Computed values

Calculations on La$_{13}$Rh$_4$Sb$_9$Se$_4$ (No. 146) with DFT-PBEsol yield a magnetization M of 0.0 Bohr magnetons per atom.

With DFT (r2SCAN), we obtain for Co$_3$Pt$_2$O$_6$(OH)$_4$ (No. 2) a ρ$_{calc}$ of 6.83 g cm⁻³, an energy relative to competing phases of 62 meV per atom and a cohesive energy (E$_{coh}$) of 4.32 eV atom⁻¹.

Calculations on LiSrNbS$_4$ (No. 82) with DFT-PBE yield a volume of 25 Å³/atom.

With DFT (r2SCAN), we obtain for BaRh$_3$Pb$_3$ (No. 166) a heat of formation of -0.1 eV atom⁻¹.

With r2SCAN+U fit to orders, we obtain for CoCrF$_6$ (No. 2) (transition: Curie) a Curie-Weiss temperature from energy mapping of -322 K, a spin-wave bandwidth (total-energy mapping method) of 54 meV and a D$_{sw}$ (energy-mapping method) of 531 meV Å².

Calculations on CeAl4 (I4/mmm) with DFT (r2SCAN) yield a heat of formation of -0.3 eV atom⁻¹. As measured, CeAl4 (phase not stated) has a formation enthalpy of -42 kcal/mol (298 K).

Calculations on TmHfPd$_4$Sn$_2$ (No. 166) with DFT-PBE yield a modulus of rigidity (G) of 20.6 GPa and a Young's modulus of 58 GPa.

Calculations on CaTi2O4-type MgCr$_2$O$_4$ with r2SCAN+U yield a magnetization M of 0.0 Bohr magnetons per atom.

With r2SCAN+rVV10, we obtain for RbTlPbS2 (P21/m) a ρ$_{calc}$ of 6.00 g cm⁻³ and a cohesive energy (E$_{coh}$) of 3.30 eV atom⁻¹.

With DFT-PBE, we obtain for Pd2 Si2 Tb1 (#139) a volume of 17 Å³/atom. Experimentally, Pd2 Si2 Tb1 (I4/mmm) has a volume of 16.34 Å³/atom (diffraction).

With r2SCAN+U, we obtain for BaSrVO$_4$ (No. 107) a computed lowest direct bandgap of 1.15 eV.

Calculations on chalcopyrite BeGeP$_2$ with DFT (r2SCAN) yield a magnetization M of 0.0 Bohr magnetons per atom.

With DFT (r2SCAN), we obtain for Rb2DyCuSe3 (R-3m) (remark: 4f moments left out) a magnetization M of 0.0 Bohr magnetons per atom.

With G0W0@r2SCAN, we obtain for HeAl$_2$F$_6$ (No. 227) (start: r²SCAN) a smallest vertical quasi-particle gap at the G₀W₀ level with an r²SCAN reference of 14.89 eV and a smallest vertical gap minus band gap by single-shot GW on r2SCAN orbitals of 0.44 eV.

Calculations on CsTlF$_4$ (No. 14) with hybrid DFT (HSE06) yield a computed lowest direct bandgap of 4.88 eV.

With r2SCAN+rVV10, we obtain for Zn$_4$Te$_3$Se (No. 115) a magnetization M of 0.0 Bohr magnetons per atom.

Calculations on LuIr$_2$Te$_4$I$_3$ (No. 2) with r2SCAN+D4 yield a ρ$_{calc}$ of 7.02 g cm⁻³ and an energy relative to competing phases of 77 meV per atom.

With r2SCAN+U, we obtain for CrNbOF$_5$ (No. 1) a largest site-resolved magnetic moment of 3.05 μ_B, a magnetisation μ$_{0M}$ of 0.00 T and an energy advantage of parallel spin alignment over the best alternative arrangement of -3 meV per magnetic atom.

With r2SCAN+rVV10, we obtain for Gd$_2$NBr$_2$ (No. 166) a ρ$_{calc}$ of 7.05 g cm⁻³, an energy relative to competing phases of -12 meV per atom, a cohesive energy (E$_{coh}$) of 5.21 eV atom⁻¹ and a Fermi-level density of states of 0.23 per eV per atom.

Calculations on NiCrO3 (R3c) with r2SCAN+rVV10 yield a heat of formation of -1.8 eV atom⁻¹.

With hybrid DFT (HSE06), we obtain for BaInSe$_2$Cl (No. 26) a computed lowest direct bandgap of 2.39 eV.

With r2SCAN+rVV10, we obtain for Li$_2$CaPb (No. 225) a compression modulus of 34 GPa.

With DFT-PBE, we obtain for Na2MnCl4 (Pbam) a volume of 23 Å³/atom. Experiment gives Na2MnCl4 (Pbam) a volume of 22.66 Å³/atom (diffraction).

Calculations on Y$_2$Co$_9$Ni$_6$Cu$_2$ (No. 166) with DFT (r2SCAN) yield a heat of formation of -0.1 eV atom⁻¹.